compound  space group  method  remark  orientation-averaged shear modulus G [GPa]  isotropic modulus of elasticity E [GPa]  isotropic transverse contraction ratio  C11 [GPa]  C12 [GPa]  C13 [GPa]  measured
H-phase AlTi2C  -  BLYP  -  101  239  0.178  274  55.4  53.1  shear modulus 118 GPa (polycrystal, ultrasonic speeds of sound), Young's modulus 277.6 GPa (polycrystal, 298 K, resonant ultrasound spectroscopy), Poisson's ratio 0.19 (polycrystal, ultrasonic speeds of sound)
MnBi2Te4  R-3m  PBE+D3  D3 may have made this false  22.2  55.9  0.260  72.5  22.9  27.9  -
cubic TiBaO3  Pm-3m  vdW-DF2  -  99.2  244  0.230  256  98.3  98.3  Young's modulus 120 GPa (cubic, ceramic, above Tc), C11 214 GPa (cubic), C12 140 GPa (cubic); TiBaO3 (P4mm): shear modulus 38 GPa (ceramic, 298 K, about 99% dense, ultrasonic), Poisson's ratio 0.34 (ceramic, 298 K, about 99% dense, ultrasonic)
tetragonal WSi2  I4/mmm  BLYP  -  161  375  0.160  369  86.4  75.8  shear modulus 204 GPa, Young's modulus 468 GPa, Poisson's ratio 0.15 (single crystal, ultrasonic pulse echo at room temperature), C11 442.8 GPa, C12 121.7 GPa, C13 81 GPa
cubic CrN  -  B3LYP  -  195  467  0.197  568  101  101  Young's modulus 400 GPa (B1-NaCl); CrN (Fm-3m): Poisson's ratio 0.22 (film), C11 540 GPa (film, X-ray diffraction strain analysis of a polycrystalline coating)
YCu2  Imma  BEEF-vdW  -  22.1  60.5  0.368  122  52.4  80.0  -
mullite-type Ga4Bi2O9  -  HSE06 hybrid DFT  -  57.6  145  0.259  144  71.7  56.9  -
pyrochlore Ti2Y2O7  Fd-3m  BEEF-vdW  -  98.7  250  0.269  327  107  107  C11 329.5 GPa (single crystal, resonant ultrasound spectroscopy)
BiPdLa  F-43m  r2SCAN meta-GGA  -  34.6  90.0  0.301  133  46.5  46.5  Young's modulus 83 GPa (half-Heusler, polycrystal, PEM)
galena (PbS)  Fm-3m  r2SCAN meta-GGA  -  32.1  81.3  0.265  138  17.5  17.5  shear modulus 32.6 GPa (galena), Young's modulus 70.2 GPa (300 K, from measured sound speeds, ultrasonic pulse-echo), Poisson's ratio 0.28 (galena, isotropic mean value for mineral), C11 124 GPa (300 K), C12 29.8 GPa (galena, single crystal, 298 K)
inyoite (CaB3O3(OH)5·4H2O)  -  r2SCAN meta-GGA  -  13.7  35.6  0.302  56.0  15.6  20.7  -
InN  -  BEEF-vdW  -  52.9  138  0.301  193  86.5  69.8  C12 104 GPa (wurtzite, 300 K); InN (P63mc): C11 225 GPa (film, grazing-incidence inelastic x-ray scattering), C13 108 GPa (film, grazing-incidence inelastic x-ray scattering)